First-principles data

Task: estimate the B3PW91 result for CdGaSbTe in R3m ((0001) plane strained biaxially by +1.5%).
Answer: atomic volume 32.8 Å³ per atom

Q: What does PET-OMAD-S (machine-learned potential) give for Ti5Si in Cmmm?
A: The atomic volume is 15.6 Å³ per atom.

Task: estimate the AM05 result for the V-Mn compound V₂Mn₃ in I4/mmm.
Answer: atomic volume 11.2 Å³ per atom

Q: What does DFT (PBEsol) give for the lithium manganese tin selenide Li₂MnSnSe₄ in I4̄?
A: The atomic volume is 24.8 Å³ per atom.

Q: What does SevenNet-l3i5 (machine-learned potential) give for ordered ZrTe₀.₅Se₀.₅ in Imma?
A: The atomic volume is 26.0 Å³ per atom.

Task: estimate the MACE-MPA-0 (machine-learned potential) result for In₃AlN₂Sb₂ in Pm.
Answer: atomic volume 21.2 Å³ per atom

Task: estimate the PET-MAD-S 1.6 (machine-learned potential) result for the scandium sulfide Sc₂S in P3̄m1 (+3.6% uniaxial deformation along [11̄00]).
Answer: atomic volume 21.1 Å³ per atom

Q: What does DFT-LDA give for Li₂SiS₃ in Cmc2₁ (under an applied pressure of 2 GPa)?
A: The atomic volume is 17.9 Å³ per atom.

Task: estimate the HSE06 hybrid DFT result for Ga₄Al₂Sb₅As in C222.
Answer: atomic volume 22.5 Å³ per atom

Task: estimate the r2SCAN meta-GGA result for wurtzite CdS in P6₃mc (+2% uniaxial deformation along [0001]).
Answer: atomic volume 25.6 Å³ per atom
Experimentally, unstrained CdS (P63mc) has a volume of 25.12 Å³/atom (diffraction).

Task: estimate the PBEsol+D3(BJ) result for Tl₄As₃Bi in P4̄3m.
Answer: atomic volume 31.3 Å³ per atom

Task: estimate the PET-MAD-S 1.6 (machine-learned potential) result for CdAl₄As₄S in R3m ((0001) plane strained biaxially by +1.5%).
Answer: atomic volume 23.8 Å³ per atom

Q: What does PET-MAD-S 1.6 (machine-learned potential) give for the indium aluminum arsenide In₂AlAs₃ in P3̄m1?
A: The atomic volume is 21.4 Å³ per atom.

Task: estimate the DFT (PBEsol) result for the Ca-Ni-Pt-Ga compound Ca₂NiPtGa in Imm2 (under an applied pressure of 6 GPa).
Answer: atomic volume 18.4 Å³ per atom

Task: estimate the DFT-LDA result for the nickel germanide NiGe in Pm3̄m.
Answer: atomic volume 12.3 Å³ per atom
In the lab, NiGe (Pnma) shows a volume of 13.40 Å³/atom (diffraction).

Q: What does MACE-MPA-0 (machine-learned potential) give for the zirconium tantalum nitride Zr₂TaN₃ in Immm?
A: The atomic volume is 11.7 Å³ per atom.

Task: estimate the r²SCAN+D3(BJ) result for Zn4O3S in I-42m (at 12 GPa).
Answer: atomic volume 12.3 Å³ per atom

Task: estimate the optB88-vdW result for the W-Pt-Ag compound WPtAg in P4/nmm ((001) plane strained biaxially by +2.4%).
Answer: atomic volume 16.9 Å³ per atom

Task: estimate the r2SCAN meta-GGA result for CsGaGeSeS₃ in P1.
Answer: atomic volume 29.9 Å³ per atom

Task: estimate the MACE-MPA-0 (machine-learned potential) result for trigonal BaSi₂ in P3̄m1 (-1.6% uniaxial deformation along [112̄0]).
Answer: atomic volume 25.5 Å³ per atom
Experimentally, unstrained BaSi2 (P-3m1) has a volume of 25.20 Å³/atom (diffraction).

Q: What does HISS give for NbPt3 in Pm-3m?
A: The atomic volume is 15.4 Å³ per atom.
When NbPt3 (P21/m) is measured, the volume is 15.35 Å³/atom (diffraction).

Q: What does DFT-LDA give for the Hf-Pd-Cu compound HfPdCu₄ in F4̄3m?
A: The atomic volume is 12.7 Å³ per atom.

Task: estimate the HSE06 hybrid DFT result for the lead tin sulfide Pb₂SnS₃ in Immm ((010) plane strained biaxially by +1.5%).
Answer: atomic volume 26.6 Å³ per atom

Task: estimate the r²SCAN+SOC result for VMoSi₂C₄ in P3m1 (under an applied pressure of 4 GPa).
Answer: atomic volume 11.1 Å³ per atom

Q: What does MACE-MPA-0 (machine-learned potential) give for the calcium palladium silicide CaPdSi in P4/nmm?
A: The atomic volume is 20.8 Å³ per atom.

Task: estimate the HISS+SOC result for the Ti-Ir compound TiIr₇ in Fm3̄m ((001) plane strained biaxially by -1%).
Answer: atomic volume 13.7 Å³ per atom

Q: What does r2SCAN meta-GGA give for Sr2Zr3O8 in C2/m?
A: The atomic volume is 15.4 Å³ per atom.

Task: estimate the r2SCAN meta-GGA result for Ti₂Mo₂C₃N in Cmmm.
Answer: atomic volume 10.2 Å³ per atom

Task: estimate the r2SCAN meta-GGA result for the titanium molybdenum silicide TiMo₃Si₂ in Fmm2.
Answer: atomic volume 14.6 Å³ per atom

Task: estimate the vdW-DF2 result for rhombohedral KNbO₃ in R3m.
Answer: atomic volume 13.9 Å³ per atom
When KNbO3 (P4mm) is measured, the volume is 12.98 Å³/atom (diffraction).

Q: What does optB88-vdW give for β-Ge3N4 in P63/m?
A: The atomic volume is 12.8 Å³ per atom.

Task: estimate the r²SCAN+D4 result for Au3Cu in I4/mmm.
Answer: atomic volume 16.0 Å³ per atom
In experiments on Au3Cu (Pm-3m), the volume is 15.76 Å³/atom (diffraction).